PBEsol predicts that Cs2CrClBr5 in I4mm (no spin) has an average volume per atom of 31.3 Å³/atom.
PET-OMat-S (machine-learned potential) predicts that BaScAgSe3 in P2_1/m (-1.6% biaxial strain in the (001) plane) has an average volume per atom of 26.1 Å³/atom.
PBEsol gives Ni4Ag in I4/m an average volume per atom of 11.6 Å³/atom.
PBEsol gives YAgSe2 in P-42_1m an average volume per atom of 23.5 Å³/atom.
WC predicts that D022 TaAl3 has an average volume per atom of 15.6 Å³/atom. Experiment gives TaAl3 (I4/mmm) a volume of 15.75 Å³/atom (293 K, diffraction).
PBEsol+D3(BJ) predicts that SbSe2 in C2/m has an average volume per atom of 24.2 Å³/atom.
vdW-DF2 predicts that Cr2MoVN4 in P-6m2 (-1.5% biaxial strain in the (0001) plane) has an average volume per atom of 9.2 Å³/atom.
PBEsol predicts that Fe8P2Sb5As in Cm (remark: doubtful) has an average volume per atom of 14.6 Å³/atom.
r2SCAN gives Cu3AgGa5 in I-4m2 an average volume per atom of 16.2 Å³/atom.
PBEsol predicts that Ga2In2As3Sb in P3m1 has an average volume per atom of 26.9 Å³/atom.
PBEsol predicts that Ca3ZrTiRuO9 in Amm2 (remark: doubtful) has an average volume per atom of 12.1 Å³/atom.
vdW-DF-C09 predicts that Cd2GeO4 in I4/mmm has an average volume per atom of 11.7 Å³/atom. In experiments on Cd2GeO4 (Pnma), the volume is 13.54 Å³/atom (diffraction).